Simulation summary

Q: What does GGA-PBE give for Mn2PtNi9 in P4/mmm?
A: The net spin moment is 1.0 μB/atom.

Task: estimate the GGA-PBEsol result for AlYO3 in R-3.
Answer: elastic modulus C33 276.2 GPa, elastic modulus C44 78.17 GPa, Poisson's ratio (Voigt–Reuss–Hill average) 0.327, polycrystalline longitudinal elastic wave velocity vl 7.487 km s⁻¹, polycrystalline shear wave velocity 3.800 km s⁻¹ and Debye temperature (elastic) 566.9 K
Experimentally, AlYO3 (Pnma) has a longitudinal speed of sound of 8.127 km/s (isotropic value from measured K). Experimentally, AlYO3 (perovskite structure, Pnma) has a transverse speed of sound of 4.57 km/s (polycrystal).

Task: estimate the r²SCAN result for a slab model of the (100) surface of ZrO2 (slab thickness of about 7 Å).
Answer: calculated lowest direct band-gap energy E_dir 4.110 eV

Q: What does rev-vdW-DF2 give for TiMoTe4 in C2/m?
A: The D(E) averaged from about 0.4 eV below to about 0.4 eV above EF is 0.723 states/eV per atom.

Task: estimate the GGA-PBE result for a (0001)-oriented surface of Sn in P6_3/mmc (film thickness: 23.0 Å, termination: H).
Answer: work function φ 4.6 eV

Task: estimate the DFT-LDA result for a sheet of Hf3TiS8 in P2/m (1 layer).
Answer: calculated lowest direct band-gap energy E_dir 0.657 eV

Q: What does HSEsol give for In2PN in P-4m2?
A: The calculated HOMO-LUMO energy gap ΔEHL is 0.000 eV.

Task: estimate the GGA-PBEsol result for a (11-20)-oriented surface of BiZnHgBr in P3m1 (9.4 Å slab).
Answer: calculated bandgap energy 0.5 eV

Q: What does r²SCAN give for a (110)-oriented surface of TaHfB2 in P4/mmm (7.0 Å slab)?
A: The average distance from each atom to its closest neighbor is 2.311 angstrom, the film thickness (nucleus to nucleus) is 5.003 angstrom and the smallest interatomic separation is 2.209 angstrom.

Q: What does GGA-PBE give for neutral Te on the S site (Te_S) (site 1 of 2) in ordered PbS0.5Se0.25Te0.25 in P2/m (32 atoms per supercell)?
A: The mean radial shift ⟨Δr⟩ of the defect's first neighbours (negative if inward) is 0.141 angstrom and the maximum host-atom displacement is 0.157 angstrom.

Task: estimate the GGA-PBEsol result for a (11-20)-oriented surface of hexagonal close-packed Al (11.4 Å slab).
Answer: work function φ 4.1 eV
As measured, Al (fcc, Fm-3m) has a work function of 4.08 eV.

Q: What does r²SCAN give for a (11-20)-oriented surface of NbSi2C3 in P3m1 (4.7 Å slab)?
A: The work function φ is 4.4 eV.

Q: What does PW91 give for a (110)-oriented surface of InTl in Imma (11.3 Å slab)?
A: The calculated bandgap energy is 0.0 eV.
Experiment gives bulk InTl (phase not stated) a band gap of 0 eV (a metal, no gap).

Task: estimate the revTPSS result for a two-dimensional structure of Ga2AlIn3Se6 (remark: doubtful).
Answer: ionisation energy 6.1 eV

Task: estimate the MACE-MPA-0 (machine-learned potential) result for a (110)-oriented surface of zinc blende InP (16.6 Å slab).
Answer: γ_surf 0.6 J/m^2
Experiment gives the (110) surface of InP (F-43m) a surface energy of 0.86 J/m² (single crystal, (110) face, indentation bend fracture).

Task: estimate the r²SCAN result for a sheet of VS2 in P-3m1 (2 layers).
Answer: calculated bandgap energy 0.0 eV

Task: estimate the GFN1-xTB (tight binding) result for an As atom occupying a Ge lattice site (As_Ge) (next to 4 Ge) in Ge3C in P-3m1 (1 out of 24).
Answer: D(E) averaged from about 0.4 eV below to about 0.4 eV above EF 0.135 states/eV per atom

Q: What does DFT-LDA give for WNbS2Se2 in P3m1 (remark: doubtful: it includes the strain energy of another functional's geometry)?
A: The formation energy from the elements is -0.9 eV atom⁻¹.

Task: estimate the RPBE result for P substituting for O (site 7 of 8) in HfZrTi2O8 in Pm (1 in 16).
Answer: net spin magnetic moment per cell 1.001 μB and max. atomic spin moment ms 0.344 μB

Q: What does GGA-PBE give for a (11-20)-oriented surface of CuCo in P-6m2 (3.7 Å slab)?
A: The net spin moment is 0.9 μB/atom.

Task: estimate the RPBE result for the (11-20) surface of In5NP2As2 in R3m (8.3 Å film) (remark: doubtful: it includes the strain energy of another functional's geometry).
Answer: γ_surf 0.3 J/m^2

Task: estimate the GGA-PBE result for a (010)-oriented surface of WTa in Cmmm (6.9 Å slab).
Answer: D(E) averaged from about 0.2 eV below to about 0.2 eV above EF 0.954 states/eV per atom

Q: What does DFT-LDA give for a (110)-oriented surface of AlSc2N3 in I4/mmm (4.4 Å slab)?
A: The calculated lowest direct band-gap energy E_dir is 0.992 eV.

Task: estimate the PBE+D3(BJ) result for Bi3Se4 in R-3m.
Answer: lattice constant a 4.322 angstrom and unit-cell edge length c 36.76 angstrom
Experiment gives Bi3Se4 (R-3m) a = 4.29, c = 41.1 Å.

Task: estimate the GGA-PBEsol result for a N atom occupying an O lattice site (N_O) in cubic ZrOS (12.5% N substitution).
Answer: lattice constant a 5.680 angstrom, average of the 3 shortest interatomic distances from the doping site 2.079 angstrom and change in average atomic volume 0.177 %

Q: What does SevenNet-0 (machine-learned potential) give for Al5N2P2As in R3m?
A: The bulk modulus B0 is 94 GPa.

Task: estimate the GGA-PBEsol result for the (001) surface of HAlO2 in Pa-3 (7.1 Å film).
Answer: CBM depth below vacuum 2.9 eV

Q: What does r²SCAN give for a two-dimensional structure of ReNa2I4Br2?
A: The CBM depth below vacuum is 4.9 eV.

Q: What does MACE-MPA-0 (machine-learned potential) give for C substituting for N in Ta2NbN3 in P-6 (1 in 18)?
A: The energy of substitution is 1.8 eV.

Task: estimate the GGA-PBE result for the (100) surface of SrCaTi2O6 in I-42m (5.4 Å film).
Answer: CBM depth below vacuum 2.4 eV

Q: What does GGA-PBEsol give for spinel MnFe2O4 (remark: not the ground state; doubtful)?
A: The volume is 10 Å³ per atom.
In experiments on it, the volume is 10.96 Å³/atom (diffraction).

Q: What does r²SCAN give for a sheet of NbWTe4?
A: The work function φ is 5.0 eV.